First-principles data

| formula | symmetry | system | experimental value | method | remark | result |
|---|---|---|---|---|---|---|
| AlGaN$_{2}$ | P3m1, No. 156 | -0.5% equibiaxial strain in (0001) | - | GGA-PBEsol | - | a-axis lattice constant 3.130 angstrom; lattice parameter c 5.109 angstrom; theoretical density 4.777 g/cm³; ⟨d$_{NN}$⟩ 1.905 angstrom; min. Al–1NN distance 1.897 angstrom; longest Al bond length in the first coordination shell 1.899 angstrom |
| Pt2Co2SiSn3 | Pm | - | - | PET-OMat-S (machine-learned potential) | - | ΔH$_{f}$ -0.33 eV/atom |
| CuAl | P4/mmm, No. 123 | - | - | PET-OMAD-S (machine-learned potential) | doubtful: it relaxed to a cell whose proportions differ from the given one's by over 8% | wavenumber of the lowest-lying optical phonon at the Brillouin zone centre (negative if imaginary) 224.1 cm⁻¹ |
| lead hafnate (PbHfO$_{3}$) | I4/m, No. 87 | +1% equibiaxial strain in (001) | - | MACE-MPA-0 (machine-learned potential) | - | strain energy per atom 0.714 meV/atom; mean biaxial stress (tension positive) 0.640 GPa |
| HfSiO4 | Cmmm | - | HfSiO4 (amorphous): band gap 6.0 eV | WC | - | calculated VBM–CBM gap 1.78 eV |
| CdSnSeTe | Pm, No. 6 | - | - | HSE06 hybrid DFT | - | calculated VBM–CBM gap 0.00 eV |
| SiGe | P$\bar{6}$m2, No. 187 | - | Si0.5Ge0.5 (diamond-type random alloy, Fd-3m): highest zone-centre phonon 490 cm⁻¹ (film, 300 K, Raman scattering) | PET-OMat-S (machine-learned potential) | without LO-TO splitting | top zone-centre optical mode 474 cm⁻¹ |
| cubic titanium dioxide | Fm$\bar{3}$m, No. 225 | - | TiO2 (anatase, I41/amd): hole mass 0.8 m_e (298 K) | GGA-PBE | - | hole effective mass (harmonic mean over directions) 0.575 mₑ |
| Zn$_{17}$Th$_{2}$ | R$\bar{3}$m, No. 166 | - | volume 16.35 Å³/atom (diffraction) | MACE-MPA-0 (machine-learned potential) | - | cell volume per atom 16.6 A^3/atom |
| AuCu3-type ScIn3 | Pm-3m | - | volume 22.18 Å³/atom (diffraction) | GGA-PBEsol | - | cell volume per atom 21.8 A^3/atom |
| lanthanum copper oxyselenide (LaCuOSe) | P4/nmm, No. 129 | +2% equibiaxial strain in (001) | unstrained LaCuOSe (tetragonal, P4/nmm): band gap 2.82 eV (direct) | HSE03 | - | calculated smallest direct gap 2.447 eV |
| TlSbO2 | P4mm | - | - | PBE+D3(BJ) | - | ΔH$_{f}$ -1.07 eV/atom |
| rock-salt TaC | Fm-3m | - | shear modulus 220 GPa (B1, 300 K), Young's modulus 560 GPa, C11 595 GPa (B1, single crystal, ultrasonics), C12 150 GPa (B1, single crystal, neutron data), C44 190 GPa (B1, single crystal, neutron data), Poisson's ratio 0.24 (face centered cubic) | SevenNet-l3i5 (machine-learned potential) | - | VRH shear modulus G 156.7 GPa; Hill Young's modulus E$_{H}$ 405.2 GPa; elastic stiffness constant C$_{11}$ 661.1 GPa; elastic stiffness constant C$_{12}$ 158.3 GPa; elastic stiffness constant C$_{44}$ 113.1 GPa; ν (Hill average) 0.293 |
| K$_{4}$HF$_{3}$ | P4/mmm, No. 123 | - | - | PBE+D3 | - | elastic stiffness constant C$_{13}$ 10.98 GPa; elastic stiffness constant C$_{33}$ 52.13 GPa; elastic stiffness constant C$_{44}$ 10.77 GPa |
| WSTe | P$\bar{6}$m2, No. 187 | - | - | PBE+D3(BJ) | - | ΔH$_{f}$ -0.43 eV/atom |
| W$_{2}$CdMgO$_{6}$ | R3, No. 146 | - | - | PET-OMAD-S (machine-learned potential) | - | wavenumber of the lowest-lying optical phonon at the Brillouin zone centre (negative if imaginary) -174.9 cm⁻¹ |